Calculated properties

Crystal & Space group & Case & Method & Remark & Work function [eV] & lab value \\
\hline
MnFe$_{2}$Co & P4mm, tetragonal & (110) face, 4.0 Å film & PBE & - & 4.40 & - \\
alpha-NiS & P63/mmc & (10-10) surface, 11.8 Å film & PBEsol & - & 5.38 & - \\
CrSi2-type tantalum digermanide & - & (0001) face, 9.0 Å film & r2SCAN & - & 4.37 & - \\
WMo & P2$_{1}$/m, monoclinic & (001) face, 20.7 Å film & PBE & - & 4.15 & - \\
ScCuSi & P$\bar{6}$2m, hexagonal & (10$\bar{1}$0) face, 5.5 Å film & r2SCAN & - & 3.31 & - \\
Ti$_{2}$SiGe & Pmn2$_{1}$, orthorhombic & (100) face, 9.2 Å film & LDA & - & 4.17 & - \\
carbon & R$\bar{3}$m, rhombohedral & nanosheet, 1 layer & rev-vdW-DF2 & doubtful & 4.40 & C (graphene, P63/mmc): work function = 4.6 eV (monolayer) \\
MnSb$_{4}$ & C2/m, monoclinic & (110) face, 11.8 Å film & PBE & - & 4.63 & - \\
Au$_{3}$In & Pmmn, orthorhombic & (100) face, 7.1 Å film & PBE+D3(BJ) & - & 4.63 & - \\
TiTaSi$_{2}$ & R$\bar{3}$m, rhombohedral & (11$\bar{2}$0) face, 5.4 Å film & PBE & - & 4.44 & - \\
alpha-chromium & - & (111) face, 6.5 Å film & WC & - & 4.31 & Cr (Im-3m): work function = 4.5 eV (approximate) \\
TiMoN$_{2}$ & P$\bar{3}$m1, trigonal & (10$\bar{1}$0) face, 4.9 Å film & r2SCAN+SOC & - & 4.32 & - \\
alpha-Sr$_{2}$VO$_{4}$ & - & (001) face, 18.9 Å film & r2SCAN & - & 1.96 & - \\
YAuGe & P63mc & (11-20) surface, 6.7 Å film & PBE & - & 4.19 & - \\
Pt$_{2}$AuAg & C2/m, monoclinic & (010) face, 7.0 Å film & PBEsol & - & 4.87 & - \\
GeO2 & I41/amd & (001) surface, 13.7 Å film & PBE+D3(BJ) & - & 6.62 & GeO2 (rutile, P42/mnm): work function = 5.5 eV \\
MoSi2-type Hf2Cu & I4/mmm & (001) surface, 5.5 Å film & PBEsol & - & 3.90 & - \\
TaSTe & R3m, rhombohedral & nanosheet, 1 layer & optB86b-vdW & doubtful & 5.04 & - \\
Mg$_{3}$Lu & - & (111)-oriented film, about 10 Å thick, with Sc for the outermost Lu & LDA & - & 3.77 & - \\
fcc cadmium & - & (111) face, 22.7 Å film & PW91 & - & 3.98 & Cd (hcp (A3), P63/mmc): work function = 3.92 eV (thermionic) \\
LaGaTe$_{3}$ & P3m1, trigonal & nanosheet, 1 layer & vdW-DF2 & doubtful & 4.85 & - \\
nickel monosilicide & - & (001)-oriented film, about 8 Å thick, with Al for the outermost Si & PBEsol & - & 4.04 & - \\
Hf4CN2 & I4/mmm & (100) surface, 4.5 Å film & LDA & - & 3.15 & - \\
H-phase Ti$_{2}$AlN & - & (11$\bar{2}$0) face, 7.5 Å film & r2SCAN & - & 3.29 & - \\